Calculated properties

Ga6AlN2As5 in Cm / GGA-PBEsol / formation energy -0.25 eV per atom
magnesium cadmium mercury selenide MgCdHg2Se4 in Pmm2 / r²SCAN / formation energy -0.67 eV per atom
Cd2Pb4Se3S3 in P1 / WC (remark: doubtful: it includes the strain energy of another functional's geometry) / formation energy -0.58 eV per atom
Na2Li2TaO4 in C2/m / GGA-PBEsol / formation energy -2.10 eV per atom
C3H7SbO2 in P-1 / r²SCAN+D3(BJ) / formation energy -0.29 eV per atom
CoNiAgAl3 intermetallic in I4/mmm, I4/mmm-type order, 80% pairs of dissimilar atoms / PET-OMat-S (machine-learned potential) / formation energy -0.43 eV per atom
TiRu2Ni in P4/mmm / MACE-MPA-0 (machine-learned potential) / formation energy -0.29 eV per atom
ScCr2AlO6 in R3 / GGA-PBEsol / formation energy -2.67 eV per atom
CaPd5AlGa in Cmcm / PET-OMat-S (machine-learned potential) / formation energy -0.74 eV per atom
Y2Ag2MgGa2 in P1, P1 order / DFT-LDA (remark: doubtful: it includes the strain energy of another functional's geometry) / formation energy -0.41 eV per atom
Al4GeO4 in Cmc21 / GGA-PBEsol / formation energy -2.14 eV per atom
CuGeAsSe in R3m / HSE (remark: doubtful: it includes the strain energy of another functional's geometry) / formation energy -0.23 eV per atom
WMoAs2Br2 in P3m1 / r²SCAN+D3(BJ) / formation energy -0.21 eV per atom
Sn2Zr2Se7Te in Pm / r²SCAN+rVV10 (remark: doubtful: it includes the strain energy of another functional's geometry) / formation energy -0.91 eV per atom
titanium tin platinum sulfide TiSnPt2S8 in C2/m / GGA-PBEsol / formation energy -0.60 eV per atom
manganese tungsten oxide Mn3WO8 in P2 / GGA-PBEsol (remark: not the ground state) / formation energy -1.86 eV per atom
iridium boride Ir4B in R-3m / GGA-PBEsol / formation energy 0.05 eV per atom
In2GaBAs4 in I-42m / GGA-PBEsol / formation energy -0.05 eV per atom
Al6S2OSe6 in Imm2 / HSE / formation energy -1.23 eV per atom
tin lead oxide Sn3Pb5O8 in Cm / MACE-MPA-0 (machine-learned potential) / formation energy -1.31 eV per atom
lanthanum scandium oxide in R-3c / r²SCAN / formation energy -3.86 eV per atom
HfGeW2Si2 in Amm2 / RPA@r²SCAN / formation energy 0.12 eV per atom
Cs2NaVI6 in P-3m1 / MS0 (remark: doubtful: it includes the strain energy of another functional's geometry) / formation energy -1.32 eV per atom
BeCu2HfTe4 in I-4 / PET-MAD-S 1.6 (machine-learned potential) / formation energy -0.36 eV per atom
Zr3Pd2Ni2Bi2Sb2 in Pm / PET-OMat-S (machine-learned potential) / formation energy -0.49 eV per atom
NaBaPbNbO6 in F-43m / r²SCAN / formation energy -2.34 eV per atom
W6S3O in Amm2 / HSE (remark: doubtful: it includes the strain energy of another functional's geometry) / formation energy -0.11 eV per atom
Ti2IrRh5 in I4/mmm / r²SCAN / formation energy -0.70 eV per atom
Ti3Mo2Al intermetallic in P4/mmm / MACE-MPA-0 (machine-learned potential) / formation energy -0.23 eV per atom
iron(III) arsenate in C2 / r²SCAN (remark: doubtful: it includes the strain energy of another functional's geometry) / formation energy -1.36 eV per atom; vs measured: FeAsO4 (P21/c): formation enthalpy = -899 kJ/mol (298.15 K, calorimetry)
V3Pt4 intermetallic in I4/mmm / PET-OMAD-S (machine-learned potential) / formation energy -0.43 eV per atom
Ti4MnPd3 intermetallic in P4/mmm / GGA-PBEsol / formation energy -0.52 eV per atom